Calculated properties

Formula & Space group & Case & Functional & Remark & Cell volume per atom [Å³ per atom] & experiment \\
\hline
RbCoGaF₆ & Imma & - & PBE+U & - & 15.7 & - \\
ordered Sc₀.₄In₀.₄Al₀.₂N & Cm & - & GGA-PBEsol & - & 11.2 & - \\
TlPbI₃ & Cmcm & - & PET-MAD-S 1.6 (machine-learned potential) & - & 42.2 & volume = 40.81 Å³/atom (diffraction) \\
ScInO3 & C2/m & - & SevenNet-0 (machine-learned potential) & - & 13.1 & - \\
GeS & R3m & - & vdW-DF-C09 & - & 20.0 & GeS (Pnma): volume = 20.54 Å³/atom (diffraction) \\
chalcopyrite CdSiAs2 & I-42d & - & GGA-PBE & - & 24.8 & - \\
K2Li3GaO4 & P21/c & -1.6% biaxial strain in the (001) plane & PET-OMat-S+D3(BJ) (machine-learned potential) & - & 11.9 & - \\
SnGeSi2O8 & P1 & -0.5% biaxial strain in the (001) plane & rigid-ion Morse (force field) & - & 16.4 & - \\
Sr2TaSnO6 & P4/mmm & at 10 GPa & PET-OMat-S (machine-learned potential) & - & 13.1 & - \\
NbMoO₅ & Amm2 & - & SevenNet-0 (machine-learned potential) & - & 14.2 & - \\
Li4BaMgSi2 & Pmm2 & -3.6% biaxial strain in the (100) plane & r²SCAN & - & 19.9 & - \\
MgHfSi₂O₇ & C2 & - & GGA-PBEsol & - & 11.4 & - \\
ordered PtRuGe₀.₅Si₁.₅ & Pm & -1.5% biaxial strain in the (001) plane & r²SCAN & - & 14.2 & - \\
ordered Si₀.₅Ge₀.₂₅Sn₀.₂₅ & P3m1 & -4.5% biaxial strain in the (0001) plane & rVV10 & doubtful: it relaxed to a cell whose proportions differ from the given one's by over 8% & 25.2 & - \\
Si4GeC3 & P-43m & - & PET-MAD-S 1.6 (machine-learned potential) & - & 12.5 & - \\
bcc In & - & - & DFT-LDA & - & 24.7 & In (I4/mmm): volume = 26.02 Å³/atom (diffraction) \\